Simulation summary

crystal  symmetry  method  result  lab value
GaCrF<sub>4</sub>  C2/c  r2SCAN+U shifted to the HSE06 gap  long-wavelength index of refraction 1.82; electronic dielectric constant 3.31; 589 nm refractive index 1.89; zero-frequency electronic birefringence Δn(0) 0.007; optical birefringence at 589 nm 0.025; energy at which direct absorption first reaches 1 per micrometre 3.10 eV  -
GdCuSi  P6<sub>3</sub>/mmc  r2SCAN meta-GGA  theoretical bandgap energy 0.00 eV  -
Ba<sub>8</sub>InGa<sub>2</sub>  C2/m  r2SCAN meta-GGA  absolute value of the nuclear quadrupole coupling constant of gallium 16.5 MHz; highest-frequency Ga NQR line 8.86 MHz  -
beta-TeO2  Pbca  GW (G0W0 from r2SCAN)  theoretical direct gap E<sub>g</sub>^dir 4.42 eV; spectral weight of the quasiparticle peak at the VBM 0.78; CBM quasiparticle weight Z 0.82; theoretical E<sub>g</sub>^SOC 4.34 eV; theoretical spin-orbit-corrected direct band-gap energy 4.37 eV  optical gap = 3.7 eV (optical absorption)
Cu<sub>4</sub>ZnFeGe<sub>2</sub>S<sub>8</sub>  Amm2  r2SCAN meta-GGA  band gap pressure coefficient -5.2 meV/GPa; theoretical V(dE_g/dV) 0.44 eV; volume dependence of the magnetic moment, ∂ln m/∂ln V 0.14; K 83.1 GPa  -
SrRuPdSn<sub>2</sub>  P4/nmm  r2SCAN meta-GGA  real permittivity ε′ at 633 nm -6.3; Im(ε) at 633 nm 15  -
CaMgIn<sub>2</sub>  Pnma  r2SCAN meta-GGA  absorption cross section per unit volume of a small sphere in water from 400 to 700 nm 11 μm²/μm³; absorption cross section per unit volume of a small sphere in water from 700 to 1350 nm 2.9 μm²/μm³  -
La<sub>2</sub>W<sub>2</sub>Si<sub>2</sub>C  C2/m  r2SCAN meta-GGA  real permittivity ε′ at 633 nm 6.1; Im(ε) at 633 nm 17  -
ScVO<sub>2</sub>Cl<sub>2</sub>  Pmm2  HSE06 hybrid DFT  theoretical bandgap energy 2.84 eV  -
ErWB<sub>4</sub>  Pbam  r2SCAN meta-GGA  ratio of bulk modulus to shear modulus 1.13; longitudinal wave velocity 6.99 km s⁻¹; shear wave velocity 4.46 km s⁻¹; average sound velocity 4.90 km s⁻¹; θ<sub>Debye</sub> 668 K; κ<sub>ph</sub>,min 1.9 W/(m·K)  -
YMnSi<sub>2</sub>  P2<sub>1</sub>/m  r2SCAN meta-GGA  n(Y 4d) per atom summed over filled states 2.3; mean energy of the filled yttrium 4d states measured from the Fermi level -2.67 eV; n(Mn 3d) per atom summed over filled states 5.9; mean energy of the filled manganese 3d states measured from the Fermi level -2.39 eV; n(Si 3p) per atom summed over filled states 3.0; mean energy of the filled silicon 3p states measured from the Fermi level -3.77 eV  -
Sc<sub>3</sub>TiC<sub>2</sub>Se<sub>2</sub>  P3m1  r2SCAN meta-GGA  E<sub>f</sub> -1.31 eV per atom  -